cubic Li2AuGa (F-43m) was studied in GGA-PBEsol, where its lattice parameter a equals 6.173 Å. Experiment gives Li2AuGa (F-43m) a = 6.188 Å (diffraction).
A Zn-on-Fe substitution in tetragonal Ni3Fe (I4/mmm) (20% Zn-doped) was studied in GGA-PBE, where its lattice parameter a equals 3.551 Å, its c-axis length equals 7.083 Å, its average bond length at the dopant site (12 nearest neighbors) equals 2.531 Å and its ΔV_atom/V_atom equals 0.612 %.